GaAl$_{2}$N$_{3}$ (space group Cm, monoclinic) | LDA (remark: doubtful: it includes the strain energy of another functional's geometry) | formation energy: -1.41 eV/atom
AlB$_{3}$Sb$_{4}$ (space group P$\bar{4}$3m, cubic) | r²SCAN (remark: doubtful: it includes the strain energy of another functional's geometry) | formation energy: 0.36 eV/atom
CoNiSi4 (space group C2/m) | r²SCAN | formation energy: -0.43 eV/atom
IrPdGe$_{2}$ (space group Pmc2$_{1}$, orthorhombic) | r²SCAN | formation energy: -0.43 eV/atom
YOH (space group P4/nmm, tetragonal) | GGA-PBE | formation energy: -2.29 eV/atom
perovskite BaZrS$_{3}$ (space group Pnma, orthorhombic) | AM05 (remark: doubtful: it includes the strain energy of another functional's geometry) | formation energy: -1.92 eV/atom
GeBiSbTe4 (space group R3m), sheet, 1 layer | PET-OMat-S (machine-learned potential) (remark: doubtful: it includes the strain energy of another functional's geometry) | formation energy: -0.13 eV/atom
PtTe$_{2}$ (space group P$\bar{3}$m1, trigonal) | PBE+D3(BJ)-ATM | formation energy: -0.40 eV/atom [lab value: formation enthalpy -14 kcal/mol (298 K)]
Sn$_{2}$Si$_{3}$Ge$_{5}$ (space group Cm, monoclinic) | GGA-PBEsol (remark: doubtful: it includes the strain energy of another functional's geometry) | formation energy: 0.06 eV/atom
Hg$_{3}$O$_{2}$Cl$_{2}$ (space group P2$_{1}$/c, monoclinic) | PBE+D4 (remark: doubtful: it includes the strain energy of another functional's geometry) | formation energy: -0.51 eV/atom
Sc$_{2}$TaNbO$_{8}$ (space group P2, monoclinic) | AM05 (remark: doubtful: it includes the strain energy of another functional's geometry) | formation energy: -3.11 eV/atom
Ba$_{6}$Sr$_{6}$Pb$_{4}$S$_{3}$O (space group Fmm2, orthorhombic) | SevenNet-0 (machine-learned potential) | formation energy: -1.13 eV/atom
TiSnS$_{2}$Se$_{2}$ (space group P2/m, monoclinic), 2D sheet, 1L | PET-OMat-S (machine-learned potential) (remark: doubtful: it includes the strain energy of another functional's geometry) | formation energy: -0.73 eV/atom
AuGa$_{2}$ (space group I4/mcm, tetragonal) | GGA-PBE | formation energy: -0.15 eV/atom
MoP$_{2}$ (space group Cmc2$_{1}$, orthorhombic) | r²SCAN | formation energy: -0.56 eV/atom
MgBi$_{2}$TiO$_{6}$ (space group R$\bar{3}$, rhombohedral) | SevenNet-0 (machine-learned potential) | formation energy: -2.09 eV/atom
SnSiGe$_{2}$O$_{8}$ (space group P2, monoclinic) | PBE+D3 | formation energy: -1.82 eV/atom
Zn$_{5}$S$_{3}$Se$_{2}$ (space group C2, monoclinic) | PET-OMat-S (machine-learned potential) | formation energy: -0.77 eV/atom
InGaAlP$_{3}$ (space group Cm, monoclinic) | LDA (remark: doubtful: it includes the strain energy of another functional's geometry) | formation energy: -0.40 eV/atom
CsKRb$_{2}$I$_{2}$Br$_{2}$ (space group I$\bar{4}$m2, tetragonal) | PET-OMat-S+D3(BJ) (machine-learned potential) | formation energy: -1.85 eV/atom
PdAuSn$_{6}$Bi$_{2}$ (space group P2, monoclinic) | PET-MAD-S 1.6 (machine-learned potential) | formation energy: -0.03 eV/atom
Sr$_{2}$CaMgF$_{8}$ (space group I4/mmm, tetragonal) | GGA-PBE | formation energy: -3.73 eV/atom
LiBiO3 (space group R-3c) | SevenNet-0+D3(BJ) (machine-learned potential) | formation energy: -1.30 eV/atom
SnSi2GeO8 (space group P1) | r2SCAN+D3(BJ) (remark: doubtful: it includes the strain energy of another functional's geometry) | formation energy: -2.31 eV/atom
antiperovskite Rb$_{3}$AuO | GGA-PBEsol | formation energy: -0.62 eV/atom
β-MoTe$_{2}$ | r2SCAN+D3(BJ) | formation energy: -0.29 eV/atom [lab value: formation enthalpy -84 kJ/mol (powder, 298.15 K, quoted from O'Hare and Hope)]
SnGe$_{2}$ (space group P3m1, trigonal) | GGA-PBEsol | formation energy: 0.05 eV/atom
K$_{2}$Na$_{2}$Pb$_{2}$P$_{3}$N (space group Fmm2, orthorhombic) | PET-MAD-S 1.6 (machine-learned potential) | formation energy: -0.03 eV/atom
HfScGaAl (space group Imma, orthorhombic) | GGA-PBEsol (remark: doubtful: it includes the strain energy of another functional's geometry) | formation energy: -0.42 eV/atom
NiAs-type CrSb | GGA-PBEsol (remark: doubtful: it includes the strain energy of another functional's geometry) | formation energy: 0.18 eV/atom [lab value: formation enthalpy -0.031 eV per atom (give or take 0.028, at 298 K, by direct synthesis calorimetry)]
BaFeCoAs$_{2}$ (space group I$\bar{4}$m2, tetragonal) | GGA-PBE | formation energy: -0.58 eV/atom
YSc$_{2}$N$_{3}$ (space group P$\bar{3}$m1, trigonal) | GGA-PBEsol (remark: doubtful: it includes the strain energy of another functional's geometry) | formation energy: -2.00 eV/atom